Simulation summary

compound & symmetry & case & lab value & theory & remark & result \\
\hline
Cd$_{3}$ZnBr$_{8}$ & - & atomically thin sheet, with the lattice vectors of Cd$_{3}$ZnCl$_{8}$ & - & HSE06@PBE & - & computed band-gap energy 4.66 eV \\
orthorhombic WMoGe$_{2}$Si$_{2}$ & Amm2 & (001) plane strained biaxially by +3% & - & GGA-PBE & doubtful & electronic DOS in a window of about ±0.2 eV centered on the Fermi energy 0.144 states/eV per atom \\
rock salt PbSe & Fm-3m & - & bulk modulus = 54.1 GPa & GGA-PBEsol & - & bulk modulus B$_{0}$ 54 GPa \\
orthorhombic KLaRu$_{2}$O$_{6}$ & Amm2 & (001) plane strained biaxially by +3% & - & GGA-PBEsol & - & lattice parameter a 7.576 Å; b-axis lattice constant 3.313 Å; c 9.842 Å; density 6.402 g/cm^3; mean distance to the closest neighbouring atom 2.100 Å; shortest O nearest-neighbour distance 1.883 Å \\
ScFeGe & P-62m & spins ferromagnetic & - & GGA-PBE & - & total magnetic moment per atom 0.60 μB/atom \\
GaSe & - & sheet, +1.6% biaxial strain in its plane & - & GGA-PBE & - & lowest optical-branch frequency at the BZ center (negative for an imaginary mode) 91.52 cm⁻¹ \\
monoclinic BiSb$_{3}$Se$_{4}$Te$_{2}$ & Pm & (001) plane strained biaxially by +1.5% & - & PBE+D3 & - & mean atomic volume 30.4 A^3/atom \\
Ge & Im-3m & at 0.5 GPa & - & PW91 & - & Fermi-level density of states 0.518 states/eV per atom; mean carrier speed at the Fermi energy 15.48 10⁵ m/s \\
Co2SnSi & Imm2 & -3% biaxial strain in the (100) plane & - & MACE-MPA-0 (machine-learned potential) & - & mean atomic volume 14.3 A^3/atom \\
Ga2AlN3 & P3m1 & +1.6% uniaxial strain along [0001] & - & DFT-LDA & - & mean atomic volume 11.0 A^3/atom \\
AsSbSeTe$_{2}$ & - & atomically thin sheet & - & MACE-MPA-0 (machine-learned potential) & without LO-TO splitting & highest-frequency Γ mode without LO–TO splitting 205 cm⁻¹ \\
TaNbCo4 & F-43m & +2% uniaxial strain along [001] & - & GGA-PBEsol & - & total magnetic moment per atom 0.14 μB/atom \\